Computed values

| Crystal | Space group | Theory | Remark | Result | experiment |
|---|---|---|---|---|---|
| tetragonal Sc16Ge11Se | P-4 | r²SCAN | the magnetic order is undecided | highest magnetic moment on any atom 0.12 μ_B; J_s 0.04 T; absolute spin polarisation at the Fermi level 64 %; energy of the lowest non-ferromagnetic order relative to the ferromagnetic state 2 meV per magnetic atom | - |
| monoclinic NaCo7F16 | C2 | r2SCAN+U | - | highest magnetic moment on any atom 3.09 μ_B; J_s 0.17 T; energy of the lowest non-ferromagnetic order relative to the ferromagnetic state -13.3 meV per magnetic atom | - |
| orthorhombic Ca3Eu2C3P2 | Pnma | r²SCAN | - | highest magnetic moment on any atom 6.76 μ_B; J_s 0.83 T; energy of the lowest non-ferromagnetic order relative to the ferromagnetic state 7 meV per magnetic atom | - |
| Li2Ca9BiNi4Si8O32 | P1 | r²SCAN | the magnetic order is undecided | highest magnetic moment on any atom 1.67 μ_B; J_s 0.12 T; energy of the lowest non-ferromagnetic order relative to the ferromagnetic state -0.5 meV per magnetic atom | - |
| rhombohedral PbNi2SnO6 | R3 | r2SCAN+U | - | highest magnetic moment on any atom 1.68 μ_B; J_s 0.00 T; energy of the lowest non-ferromagnetic order relative to the ferromagnetic state -30 meV per magnetic atom | - |
| triclinic Ca4NiCo3Si8O24 | P1 | r2SCAN+U | - | highest magnetic moment on any atom 2.63 μ_B; J_s 0.00 T; energy of the lowest non-ferromagnetic order relative to the ferromagnetic state -2 meV per magnetic atom | - |
| MnPdGe | P-62m | r²SCAN | - | highest magnetic moment on any atom 3.85 μ_B; J_s 0.95 T; absolute spin polarisation at the Fermi level 26 %; energy of the lowest non-ferromagnetic order relative to the ferromagnetic state 77 meV per magnetic atom | saturation moment per atom 1.167 μB (powder, 6 K, saturation magnetization) |
| triclinic Zr7Sn15TaTcO48 | P1 | r²SCAN | the magnetic order is undecided | highest magnetic moment on any atom 2.46 μ_B; J_s 0.05 T; energy of the lowest non-ferromagnetic order relative to the ferromagnetic state 0.0 meV per magnetic atom | - |
| Mn6Ge | C2/m | r²SCAN | the magnetic order is undecided | highest magnetic moment on any atom 3.65 μ_B; J_s 0.81 T; absolute spin polarisation at the Fermi level 45 % | - |
| rhombohedral CaMn(BO3)2 | R-3 | r²SCAN | - | highest magnetic moment on any atom 2.54 μ_B; J_s 0.00 T; energy of the lowest non-ferromagnetic order relative to the ferromagnetic state -1 meV per magnetic atom | - |
| cubic KSr3Ir2Ta2O12 | Pn-3 | r²SCAN | - | highest magnetic moment on any atom 0.23 μ_B; J_s 0.05 T; absolute spin polarisation at the Fermi level 78 %; energy of the lowest non-ferromagnetic order relative to the ferromagnetic state 9 meV per magnetic atom | - |
| tetragonal Mn4Al3Sn | P4/nmm | r²SCAN | - | highest magnetic moment on any atom 3.16 μ_B; J_s 0.00 T; absolute spin polarisation at the Fermi level 0.00 % | - |
| triclinic CuMg8Hg2MoTe12 | P1 | r2SCAN+rVV10 | the magnetic order is undecided | highest magnetic moment on any atom 2.17 μ_B; J_s 0.04 T; energy of the lowest non-ferromagnetic order relative to the ferromagnetic state 0.0 meV per magnetic atom | - |
| trigonal Ti2Ni7 | P-31m | r²SCAN | - | highest magnetic moment on any atom 1.10 μ_B; J_s 0.06 T; absolute spin polarisation at the Fermi level 57 %; energy of the lowest non-ferromagnetic order relative to the ferromagnetic state 6 meV per magnetic atom | - |
| tetragonal Cs2PdO2 | I4/mmm | r2SCAN+rVV10 | - | highest magnetic moment on any atom 0.78 μ_B; J_s 0.00 T; energy of the lowest non-ferromagnetic order relative to the ferromagnetic state -7 meV per magnetic atom | - |
| La5Ni6MoN18 | Cm | r²SCAN | the magnetic order is undecided | highest magnetic moment on any atom 0.27 μ_B; J_s 0.03 T; absolute spin polarisation at the Fermi level 8 % | - |
| Y7Cu16TiO32 | P1 | HSE06 | the magnetic order is undecided | highest magnetic moment on any atom 0.71 μ_B; J_s 0.18 T; energy of the lowest non-ferromagnetic order relative to the ferromagnetic state 0.1 meV per magnetic atom | - |
| Zn2NiFe3O8 | C2/m | r2SCANh | - | highest magnetic moment on any atom 3.99 μ_B; J_s 0.00 T; energy of the lowest non-ferromagnetic order relative to the ferromagnetic state -8 meV per magnetic atom | - |
| Cs2Li2Ni3Mn2O6(AsO4)2 | P-1 | r2SCAN+U+rVV10 | the magnetic order is undecided | highest magnetic moment on any atom 2.73 μ_B; J_s 0.28 T; energy of the lowest non-ferromagnetic order relative to the ferromagnetic state -19.9 meV per magnetic atom | - |
| triclinic Bi4Nb10WTcO36 | P-1 | r²SCAN | - | highest magnetic moment on any atom 1.57 μ_B; J_s 0.00 T; energy of the lowest non-ferromagnetic order relative to the ferromagnetic state -25 meV per magnetic atom | - |
| K8H3O | R-3m | r2SCAN+rVV10 | - | highest magnetic moment on any atom 0.01 μ_B; J_s 0.01 T; absolute spin polarisation at the Fermi level 20 % | - |
| tetragonal TiSnVO6 | P4_2nm | r2SCAN+U | - | highest magnetic moment on any atom 0.82 μ_B; J_s 0.00 T; energy of the lowest non-ferromagnetic order relative to the ferromagnetic state -3 meV per magnetic atom | - |
| cubic Ti2RuSi | Fm-3m | r²SCAN | - | highest magnetic moment on any atom 0.68 μ_B; J_s 0.00 T; absolute spin polarisation at the Fermi level 0.00 %; energy of the lowest non-ferromagnetic order relative to the ferromagnetic state -18 meV per magnetic atom | - |
| monoclinic Li2Ni23O24 | P2/m | r2SCANh | the magnetic order is undecided | highest magnetic moment on any atom 1.66 μ_B; J_s 0.05 T; energy of the lowest non-ferromagnetic order relative to the ferromagnetic state -114 meV per magnetic atom | - |